[HSE06] Ba3Co(CN)3 (No. 176): theoretical band gap = 1.19 eV
[HSE06] Zn3Mo2O9 (No. 11): theoretical band gap = 4.50 eV
[an optimally tuned hybrid with spin-orbit coupling] Y3BiS6 (P21/m): theoretical band gap = 2.29 eV
[r2SCAN] Pr2Al3Si (No. 25) (remark: 4f levels left out): theoretical band gap = 0.00 eV
[HSE06] Tl2Hg3Se4 (No. 15): theoretical band gap = 1.80 eV; vs expt.: optical gap 1.57 eV (at an unstated temperature)
[HSE06] NaBaYWO6 (No. 216): theoretical band gap = 3.93 eV
[r2SCAN] CaRhGe (No. 129): theoretical band gap = 0.00 eV
[HSE06] otavite (cadmium(II) carbonate): theoretical band gap = 4.74 eV
[r²SCAN+rVV10] antiperovskite La3PbC: theoretical band gap = 0.00 eV
[G0W0 with spin-orbit coupling] Ba5Si2N6 (No. 19): theoretical band gap = 2.56 eV
[r2SCAN] La2FeSn4 (No. 38): theoretical band gap = 0.00 eV
[HSE06] PbBi2TeSe3 (No. 11): theoretical band gap = 1.10 eV